DFT results

We ran HSE06 hybrid DFT on YZn2Ge (space group P4/mmm) (+0.8% biaxial strain in the (001) plane) (remark: without LO-TO splitting) and found that its ω_max(Γ) is 213 1/cm.
When BaCaAu2Zn2 (space group No. 164) is calculated with HSE06 hybrid DFT, the ΔHf is -0.56 eV per atom.
We ran r2SCAN meta-GGA on CaBi2TiO6 (space group No. 146) and found that its ΔHf is -2.30 eV per atom.
We ran GGA-PBEsol on C40 chromium disilicide (-0.5% biaxial strain parallel to (0001)) (remark: without LO-TO splitting) and found that its ω_max(Γ) is 487 1/cm. As measured, CrSi2 (P6222) has a highest zone-centre phonon of 456 cm⁻¹ (the highest Raman-active mode, at 295 K, by Raman spectroscopy, on a single crystal).
When ferruccite (sodium fluoborate) is calculated with HSE06 hybrid DFT, the calculated band gap Eg is 10.26 eV.
We ran EAM (force field) on Ti3Ni2Ag3 (space group P-62m) (remark: without LO-TO splitting) and found that its ω_max(Γ) is 278 1/cm.
We ran HSE06 hybrid DFT on VRh (space group Pm-3m) (on the lattice of VCo) and found that its total magnetic moment per atom is 1.00 μB per atom.
When FeNbF6 (space group No. 225) is calculated with r2SCAN meta-GGA, the electron spin polarization in an energy window around EF is -100 %.
We ran GGA-PBEsol on Ca2TaO3 (space group No. 12) (same cell size and shape as Ca2VO3) (remark: doubtful: a missing or small moment may come from starting with too little spin, or none) and found that its density of states within about 0.4 eV of the Fermi energy is 0.276 states/eV per atom.
When Ca3MgC6 (space group Pm) is calculated with r2SCAN meta-GGA, the static relative permittivity is 11.6.
We ran MACE-MPA-0 (machine-learned potential) on In5As4P (space group No. 44) and found that its modulus of rigidity (Hill average) is 22.25 GPa, its Young's modulus (Voigt–Reuss–Hill average) is 58.95 GPa, its maximum zone-centre phonon frequency ω_max of the modelled cell is 303.0 1/cm, its Poisson's ratio (Hill) is 0.325, its calculated Vickers hardness (empirical relation) is 3.359 GPa and its vL (polycrystal) is 4.070 km/s.
We ran r2SCAN meta-GGA on BaScZn2Ge2 (space group No. 164) and found that its density of states within about 0.2 eV of the Fermi energy is 0.565 states/eV per atom, its direction-averaged Drude plasma frequency is 3.250 eV, its in-plane Drude plasma frequency is 3.644 eV, its ρ0λ averaged over transport directions is 20.17 10⁻¹⁶ Ω m² and its basal-plane ρλ is 16.58 10⁻¹⁶ Ω m².